Simulation summary

## HgCd2S3(100) surface (space group Cmc21), t_film = 18.6 Å
N12 results
ionization energy: 5.64 eV

## InTl4Br5(100) surface (space group I4/m), t_film = 15.5 Å
DFT (LDA) results
ionization energy: 5.47 eV

## Hg5Se3Te2(100) surface (space group Imm2), t_film = 8.9 Å
hybrid DFT (HSE06) results
remark: doubtful: the cells may differ in a second way, such as a distortion that only some of them made, so their differences needn't come from the stated change
ionization energy: 5.63 eV

## SnIn2TeO8(010) surface (space group Cmmm), t_film = 7.0 Å
r²SCAN+D3(BJ) results
ionization energy: 7.90 eV

## Sc3NO3(010) surface (space group P21/m), t_film = 6.3 Å
DFT (LDA) results
ionization energy: 5.22 eV

## BeLiAs(11-20) surface (space group P63mc), t_film = 3.8 Å
r²SCAN+D4 results
ionization energy: 3.97 eV

## Sn3S2Se4, atomically thin sheet
DFT-PBEsol results
ionization energy: 6.05 eV

## SnSrO3(110) surface (space group Cmcm), t_film = 6.1 Å
AM05 results
ionization energy: 5.12 eV
expt.: SnSrO3 (Pnma): ionisation energy = 8.024 eV (film, 11 nm, in situ UPS)

## AsSeCl (space group P3m1), atomically thin sheet, thickness of 2 layers
HSE06+D3(BJ) results
remark: doubtful
ionization energy: 4.84 eV

## K2CdSnS4 (space group I-42m), (001) surface, 16.8 Å film
hybrid DFT (HSE06) results
ionization energy: 6.30 eV

## Al3In2P2As3(100) surface (space group C2), t_film = 18.2 Å
r²SCAN+SOC results
ionization energy: 4.86 eV

## Ga6P5Sb (space group Cm), (010) surface, 17.6 Å film
DFT (r2SCAN) results
ionization energy: 4.90 eV

## CsIBr2 (space group R-3m), (10-10) surface, 11.1 Å film
hybrid DFT (HSE06) results
ionization energy: 6.57 eV

## Cd3Mg2Te5(100) surface (space group I-4m2), t_film = 4.6 Å
hybrid DFT (HSE06) results
ionization energy: 6.09 eV

## Ruddlesden-Popper Sr3Fe2O6 (space group I4/mmm), (101) surface, 7.5 Å film
HSEsol results
remark: not the ground state; doubtful: this k-mesh is coarse for a metal
ionization energy: 4.69 eV

## Zn2Cd3S5(100) surface (space group Imm2), t_film = 5.9 Å
hybrid DFT (HSE06) results
ionization energy: 6.53 eV

## Li3LaAs2 (space group P-3m1), (10-10) surface, 18.7 Å film
DFT-PBEsol results
ionization energy: 3.93 eV

## Mn2CrSrF8(100) surface (space group Cmmm), t_film = 10.5 Å
DFT-PBEsol results
remark: not the ground state
ionization energy: 3.70 eV

## YSc4N5 (space group I4/m), (100) surface, 7.2 Å film
DFT (LDA) results
ionization energy: 3.88 eV

## TcKRb2O4(100) surface (space group I-4), t_film = 12.7 Å
DFT-PBEsol results
ionization energy: 2.78 eV

## quartz (SiO2) (space group P3221), (0001) slab, t_film = 5.5 Å
r²SCAN+rVV10 results
ionization energy: 8.60 eV
expt.: SiO2 (amorphous): ionisation energy = 9.4 eV

## InGa2Te2Se (space group Cm), sheet, 1 layer
PBEsol+D3 results
ionization energy: 5.12 eV

## AuSrP(11-20) surface (space group P63/mmc), t_film = 8.6 Å
DFT-PBEsol results
ionization energy: 3.62 eV

## Ag2GeO3 (space group Cmc21), (100) surface, 9.7 Å film
MS-PBEl results
ionization energy: 5.58 eV